r2SCAN run on InBNAs [R3m], at 2 GPa finished: mean atomic volume = 15 Å³ per atom
optB88-vdW run on HfSe2 [P63/mmc] finished: mean atomic volume = 26 Å³ per atom
PBE run on CsCl-type RbBr [Pm-3m] finished: mean atomic volume = 36 Å³ per atom; vs experimental value: RbBr (Fm-3m): volume = 40.65 Å³/atom (diffraction)
GFN1-xTB (tight binding) run on BAs [P63/mmc] finished: mean atomic volume = 17 Å³ per atom; vs experimental value: BAs (F-43m): volume = 13.63 Å³/atom (diffraction)
PBEsol run on MoNb2O8V [Pm] finished: mean atomic volume = 11 Å³ per atom
LDA run on NiPd [R-3m] finished: mean atomic volume = 12 Å³ per atom
PBEsol run on Fe2Co3PtNi6 [Pm] finished: mean atomic volume = 11 Å³ per atom
LDA run on layered Li2MnO3 [C2/m], (001) in-plane biaxial strain of +3% finished: mean atomic volume = 8 Å³ per atom; vs experimental value: unstrained Li2MnO3 (C2/m): volume = 8.24 Å³/atom (diffraction)
PET-MAD-S 1.6 (machine-learned potential) run on AlCuNb2 [Pmmm], (001) in-plane biaxial strain of +2% finished: mean atomic volume = 16 Å³ per atom
r2SCAN run on Zn2BiBr [R-3m] finished: mean atomic volume = 25 Å³ per atom
PET-OMat-S (machine-learned potential) run on PdPtSi2 [P21/m], -1% axial strain in the [010] direction finished: mean atomic volume = 15 Å³ per atom
PBEsol run on Li2TaNbO6 [R-3], +4.5% biaxial strain in the (0001) plane finished: mean atomic volume = 11 Å³ per atom
LDA run on PbSiC2 [P3m1], P3m1 order with 12% unlike pairs finished: mean atomic volume = 13 Å³ per atom
PBE run on C5HfNb2Ta2 [R3m] finished: mean atomic volume = 11 Å³ per atom
Stillinger-Weber (force field) run on ordered CdS0.75Se0.25 [P-43m] finished: mean atomic volume = 26 Å³ per atom
PET-OMat-S (machine-learned potential) run on R8 Ge, (11-20) in-plane biaxial strain of -1.5% finished: mean atomic volume = 21 Å³ per atom; vs experimental value: unstrained Ge (Fd-3m): volume = 22.63 Å³/atom (298 K, diffraction)
SevenNet-l3i5 (machine-learned potential) run on AgAs2CaCo [I-4m2] finished: mean atomic volume = 19 Å³ per atom
PBE run on B6Fe2MnY4 [R-3m] finished: mean atomic volume = 14 Å³ per atom
EAM (force field) run on Al2Mo [P4/mmm] finished: mean atomic volume = 22 Å³ per atom
PBEsol run on alpha-cristobalite GeO2 [P41212], +1.2% biaxial strain in the (001) plane finished: mean atomic volume = 15 Å³ per atom; vs experimental value: unstrained GeO2 (P42/mnm): volume = 9.26 Å³/atom (diffraction)
r2SCAN+D3(BJ) run on ordered CuIn0.5Al0.5O2 [P-3m1], (10-10) in-plane biaxial strain of +2% finished: mean atomic volume = 12 Å³ per atom
EAM (force field) run on WMo3 [P2/m], +1.2% uniaxial strain along [001] finished: mean atomic volume = 16 Å³ per atom
Stillinger-Weber (force field) run on HgZn3Te4 [P3m1], -1.5% biaxial strain in the (11-20) plane finished: mean atomic volume = 29 Å³ per atom
PBEsol run on rock-salt SbY finished: mean atomic volume = 29 Å³ per atom; vs experimental value: volume = 29.28 Å³/atom (diffraction)